Compound, Space group, Case, Method, Remark, Result, measured
ZnNi2Br6, "P-31m, No. 162", -, SCAN, doubtful, hole mass (harmonic mean over directions) 0.885 m_e, -
RaIrPtO6, "P312, No. 149", -, GGA-PBEsol, -, volume 15.5 Å³ per atom, -
SrInGaO4, Imma, -, N12, doubtful, hole mass (harmonic mean over directions) 2.567 m_e, -
Hf6CuGa2, "P-62m, No. 189", under 8 GPa, vdW-DF2, -, density of states within about 0.2 eV of the Fermi level 0.943 states/eV per atom, -
PbCdSnS3, "P3m1, No. 156", -, GGA-PBEsol, -, energy of formation -0.52 eV per atom, -
HfTi2PdNi3P4, "Pm, No. 6", under 4 GPa, GGA-PBEsol, -, density of states within about 0.4 eV of the Fermi level 0.368 states/eV per atom, -
Ti3SnO8, "P2, No. 3", "[100] axis strained by +1.5%, remaining dimensions unchanged", r²SCAN, -, mean electron mass 1.58 electron masses, -
InGa4AlN6, P3, "-1.5% uniaxial strain along [0001], other dimensions held", LDA, -, calculated smallest direct gap 1.989 eV, -
In7P2As3Sb2, R3m, +1% uniaxial strain along [0001], HSE, -, calculated band gap 0.00 eV, -
KInF3, "R3, No. 146", -, r2SCAN+D3(BJ), -, hole mass (harmonic mean over directions) 2.362 m_e, -
Fe3GaAl2, "P4/mmm, No. 123", -, r²SCAN, doubtful: it relaxed to a cell whose proportions differ from the given one's by over 8%, density of states within about 0.2 eV of the Fermi level 0.807 states/eV per atom; spin polarisation near the Fermi level -53.31 %; elastic constant C11 35.59 GPa; elastic constant C12 254.7 GPa; elastic constant C13 62.28 GPa; elastic constant C33 210.9 GPa, -
Pt2Mo-type VNi2, -, "under biaxial strain of +3.6% in the (001) plane, other dimensions fixed", optB86b-vdW, -, density of states within about 0.2 eV of the Fermi level 0.977 states/eV per atom; mean Fermi velocity 3.181 10⁵ m/s, -
C12H8Br2AuN4, "P-1, No. 2", -, r2SCAN+D3(BJ), -, volume 12.5 Å³ per atom, -
CdTiO3, "Pnma, No. 62", -, mBEEF, -, calculated smallest direct gap 2.660 eV, "band gap 2.8 eV (powder, diffuse reflectance)"
Ru2Co3Ga, "Cmmm, No. 65", -, PET-OMat-S (machine-learned potential), -, shear modulus (Hill average) 64.91 GPa; Young's modulus (Hill average) 176.4 GPa; Poisson's ratio (Hill average) 0.359; longitudinal speed of sound in a polycrystal 5.389 km/s; transverse speed of sound in a polycrystal 2.530 km/s; elastic Debye temperature 367.8 K, -
KLaRu2O6, "C2/m, No. 12", -, HSE, -, net moment 0.40 μB per atom, -
Co2PtMn, "Pmmm, No. 47", -, PET-OMat-S (machine-learned potential), not the ground state, shear modulus (Hill average) 128.8 GPa; Young's modulus (Hill average) 292.6 GPa; Poisson's ratio (Hill average) 0.136; longitudinal speed of sound in a polycrystal 4.891 km/s; transverse speed of sound in a polycrystal 3.174 km/s; elastic Debye temperature 453.4 K, -
TiRhCu2, "I4/mmm, No. 139", +3% strain applied along the [100] axis, LDA (VWN), -, density of states within about 0.2 eV of the Fermi level 0.436 states/eV per atom; mean Fermi velocity 3.687 10⁵ m/s, -
MgCdHgSe3, "C222_1, No. 20", fixed MgCdHgS3 cell, GGA-PBEsol, -, shear modulus (Hill average) 12.71 GPa; Young's modulus (Hill average) 35.08 GPa; Poisson's ratio (Hill average) 0.381; longitudinal speed of sound in a polycrystal 3.170 km/s; transverse speed of sound in a polycrystal 1.391 km/s, -
Sr2MgHg3, "Cm, No. 8", -, GGA-PBEsol, -, volume 27.6 Å³ per atom, -
MoMnIrGe, "F-43m, No. 216", -2% strain applied along the [001] axis, r²SCAN, doubtful, "uniaxial stress, positive in tension -4.475 GPa", -
CoNi2Se4, "C2/m, No. 12", +0.5% equibiaxial strain in (010), r²SCAN, -, "density of states within about 0.2 eV of the Fermi level 0.580 states/eV per atom; energy relative to the unstrained cell 0.299 meV/atom; mean in-plane stress, positive in tension 0.696 GPa", -
MnFeSi, "Cm, No. 8", -, GGA-PBEsol, -, energy of formation -0.51 eV per atom, -
BaFePtO6, "P-31c, No. 163", alternating spin-up and spin-down (0001) planes, LDA, doubtful: it includes the strain energy of another functional's geometry, energy relative to the ferromagnetic start 16.94 meV per Fe atom, -
NaZnF3, "R3c, No. 161", -, LDA, -, calculated smallest direct gap 4.117 eV, -
Pt2NiGe3, "R3m, No. 160", -, HSE, -, calculated band gap 0.00 eV, -
Sc4S3, "Cmmm, No. 65", -4.5% equibiaxial strain in (001), GGA-PBEsol, -, "density of states within about 0.2 eV of the Fermi level 0.426 states/eV per atom; energy relative to the unstrained cell 47.62 meV/atom; mean in-plane stress, positive in tension -9.639 GPa", -
CdHgS2, R3m, +1.5% biaxial strain in the (10-10) plane, GGA-PBEsol, -, volume 25.3 Å³ per atom, -
GaAl4BP6, "Cm, No. 8", +3% strain applied along the [010] axis, r²SCAN, -, lattice constant a 19.43 Å; lattice constant b 3.850 Å; lattice constant c 6.164 Å; density 2.697 g/cm³; mean distance to the nearest neighbour 2.245 Å; shortest distance from P to its first shell of neighbours 1.986 Å, -
Sn4HgS5, "R-3m, No. 166", -, MACE-MPA-0 (machine-learned potential), without LO-TO splitting, top optical phonon 217 cm⁻¹, -
Mg2Pb3Se3S2, "Imm2, No. 44", +1.5% strain applied along the [100] axis, OFR2, -, calculated band gap 0.97 eV, -
SnO2, Fm-3m, on the lattice of PbO2, rSCAN, -, density of states within about 0.2 eV of the Fermi level 0.265 states/eV per atom; mean Fermi velocity 1.545 10⁵ m/s, -